Calculated properties

When Sb_P (next to 3 Al and 1 In) in triclinic ordered In0.25Al0.75P0.5As0.5 in #1 (1/12 substitution) is calculated with PBEsol, the computed maximum gap around the Fermi energy is 1.007 eV and the computed occupied-unoccupied gap is 1.007 eV. We ran MS-B86bl on N_B in tetragonal Mg2TiIr5B2 in #127 (1/8 substitution) and found that its electronic density of states near the Fermi level (within about 0.4 eV) is 0.210 states/eV per atom. We ran r²SCAN+SOC on tetragonal Ti2WGe2(100) surface in #127 (13.2 Å thick film) (remark: doubtful: it includes the strain energy of another functional's geometry) and found that its surface energy is 2.3 J m-2. We ran PET-MAD-S 1.6 (machine-learned potential) on orthorhombic W7Ag in #65 (remark: doubtful: the cell is unstable against strain in DFT) and found that its G_H is 74.64 GPa, its VRH-averaged elastic modulus E is 201.1 GPa, its ν (Hill average) is 0.347, its isotropic aggregate V_P is 4.208 km/s, its isotropic aggregate V_S is 2.036 km/s and its Θ_D (elastic) is 269.9 K. When rhombohedral CaLa2ZrO6(10-10) surface in #148 (5.2 Å thick film) is calculated with PBEsol, the E_vac − E_CBM is 1.9 eV. When neutral V_Se (site 1 of 5) in monoclinic ordered W0.5Mo0.5Se1.25Te0.75 in #6 (24-atom supercell) is calculated with LDA, the computed maximum gap around the Fermi energy is 0.479 eV and the computed occupied-unoccupied gap is 0.479 eV. When monoclinic Ba2SrReO6(010) surface in #12 (8.9 Å thick film) is calculated with HSE06 (remark: doubtful: it includes the strain energy of another functional's geometry), the surface energy is 0.8 J m-2. We ran PBEsol on Te substituting for S (2-fold site) in PdGeS2Se in C2/m (1 in 12) (remark: doubtful: it includes the strain energy of another functional's geometry) and found that its substitutional energy is 0.7 eV. When Gd7O12 in R-3 is calculated with r²SCAN50, the largest single-site spin moment (m_max) is 6.973 Bohr magnetons. When monoclinic CaIn2Te2S2 in #5 is calculated with HSE06, the Te–neighbour distance averaged over the 2 closest atoms is 2.795 Å and the S–neighbour distance averaged over the 2 closest atoms is 2.493 Å. When the (100) surface of CuBiS2 in Fdd2 (7.6 Å film) is calculated with HISS, the computed electronic band gap is 1.9 eV. In the lab, bulk CuBiS2 (Pnma) shows a band gap of 1.65 eV (approximate value). We ran GAM on tetragonal CdSnF6 in #123 and found that its volume per atom is 20 Å³ per atom. Experiment gives CdSnF6 (R-3) a volume of 15.06 Å³/atom (diffraction). When monoclinic Eu2Zn3In in #8 is calculated with HSE06, the enthalpy of formation is -0.3 eV atom⁻¹. We ran PBEsol on the (110) surface of Mg2Au3Bi in P4/mmm (4.7 Å film) and found that its workfunction is 4.0 eV. We ran r²SCAN+D3(BJ) on an ultrathin sheet of monoclinic V2Sn3S10 in #12 (1 layer thick) and found that its energy of cleavage is 0.3 J m-2. When the (311) surface of BaBi3 in Pm-3m (4.6 Å film) is calculated with HSE12s (remark: doubtful: it includes the strain energy of another functional's geometry), the surface energy is 0.3 J m-2. When neutral Au_Ga in monoclinic Y4AuGaO in #11 (28-atom host supercell, chemical potentials taken from the elemental phases) is calculated with GAM (remark: doubtful: it includes the strain energy of another functional's geometry), the defect formation enthalpy ΔH_f is 0.2 eV. We ran r2SCAN on orthorhombic La2SnO5 in #55 and found that its B_0 is 160 GPa. We ran r2SCAN on neutral Mg_Zr in tetragonal Mg3Zr in #123 (32-atom supercell) and found that its average displacement of first-nearest-neighbor atoms away from the defect site is 0.004 Å and its maximum change in position of a host atom is 0.049 Å. We ran PBEsol on orthorhombic Sc3As2(010) surface in #62 (5.8 Å thick film) and found that its workfunction is 3.6 eV. When As substituting for Te (next to 2 Pb and 4 Sn) in PbSn3Te4 in Cmmm (1 in 16) is calculated with rev-vdW-DF2, the substitutional energy is 0.9 eV. When orthorhombic Li9BiSb2(001) surface in #71 (13.9 Å thick film) is calculated with r2SCAN, the E_vac − E_CBM is 2.6 eV. We ran MACE-MPA-0 (machine-learned potential) on monoclinic Ba3In2Bi3Sb in #8 and found that its isotropic aggregate V_S is 1.273 km/s and its Θ_D (elastic) is 125.2 K. We ran PBEsol on triclinic Ba4Mn3NiAs4N2 in #1 (remark: doubtful: the cell and its end members may not have kept one structure) and found that its Ba2Ni2As2N–Ba2Mn2As2N mixing energy (C2/m endmembers as reference) is -43.87 meV per atom.